Simulation summary

Compound & Symmetry & Case & lab value & Method & Remark & Computed minimum direct band gap [eV] \\
\hline
Na2Ag3Cl5 & C2/m & -1% biaxial strain in the (100) plane & - & GGA-PBE & - & 2.055 \\
tetragonal ordered Ba$_{0.5}$Ca$_{0.5}$SnO$_{3}$ & No. 123 & -2.4% biaxial strain in the (001) plane & - & PBE0@PBE & - & 5.392 \\
trigonal Sc$_{5}$BN$_{6}$ & No. 156 & - & - & GGA-PBEsol & - & 2.047 \\
orthorhombic indium sesquioxide & No. 62 & - & In2O3 (Ia-3): optical gap = 3.7 eV (roughly, the onset of strong absorption, above a weak onset, at an unstated temperature) & HSE06@PBE & - & 0.601 \\
monoclinic ordered Sc$_{0.25}$Ga$_{0.25}$Al$_{0.5}$N & No. 8 & +0.8% biaxial strain in the (010) plane & - & GGA-PBEsol & - & 3.085 \\
hexagonal Cd$_{2}$InAlO$_{5}$ & No. 194 & - & - & r²SCAN & - & 0.968 \\
rhombohedral tungsten disulphide & - & - & smallest direct gap = 2.06 eV (3R, 77 K, A exciton transition energy, exciton binding not added) & PBE+D3(BJ) & - & 1.920 \\
SnGeO4 & Cmmm & +1% uniaxial strain along [001] & - & HSE06@PBE & - & 2.292 \\
trigonal MgCd$_{2}$O$_{3}$ & No. 164 & +2% biaxial strain in the (0001) plane, other dimensions held & - & HSE06@PBE & - & 1.751 \\
trigonal Sr$_{3}$ZrTi$_{2}$O$_{9}$ & No. 164 & -1.5% uniaxial strain along [0001] & - & GGA-PBE & - & 2.447 \\
orthorhombic silicon dioxide & No. 46 & - & SiO2 (P42/mnm): optical gap = 8.75 eV (single crystal, 290 K, optical absorption threshold) & HSE06@PBE & - & 7.718 \\
tetragonal PbSrTi$_{2}$O$_{6}$ & No. 123 & - & - & HSE & - & 3.263 \\
rhombohedral SnMgSTe & No. 160 & - & - & LDA & doubtful: the gap is so narrow that the bands may be crossed or inverted & 0.634 \\
zinc-blende InP & F-43m & - & band gap = 1.35 eV (sphalerite, at Γ) & HSE03 & - & 1.319 \\
tetragonal BNbO$_{4}$ & No. 141 & - & - & WC & - & 2.696 \\
cubic trisodium arsenide & No. 225 & - & - & GW (G0W0 from PBE) & - & 0.721 \\
h-boron nitride & - & at 1.5 GPa & BN (hexagonal (layered), P63/mmc): smallest direct gap = 6.42 eV (film, 300 K, photocurrent excitation spectroscopy) & rev-vdW-DF2 & - & 3.349 \\
trigonal ordered Ga$_{0.5}$Al$_{0.5}$N & No. 156 & +3% biaxial strain in the (0001) plane, other dimensions held & - & GW (G0W0 from PBEsol) & - & 3.334 \\
tetragonal ScGaAlN$_{3}$ & No. 107 & -3% biaxial strain in the (001) plane & - & revPBE & - & 0.846 \\
SnSi4Ge5 & I-4m2 & +3% biaxial strain in the (001) plane, other dimensions held & - & HSE & - & 0.715 \\
monoclinic Mg$_{3}$S$_{2}$Se & No. 8 & - & - & HSE & - & 4.042 \\
rhombohedral bismuth oxide fluoride & No. 166 & -1.2% biaxial strain in the (0001) plane & unstrained BiOF (P4/nmm): band gap = 3.6 eV (approximate value) & HSE06@PBE & - & 4.412 \\
trigonal HfSSe & No. 156 & - & - & optB88-vdW & - & 1.540 \\
rhombohedral gallium monosulfide & No. 166 & -2% uniaxial strain along [1-100] & GaS (3-layer polytype, R-3m): band gap = 2.55 eV (film, room-temperature photoluminescence) & PBE+D3(BJ) & - & 1.598 \\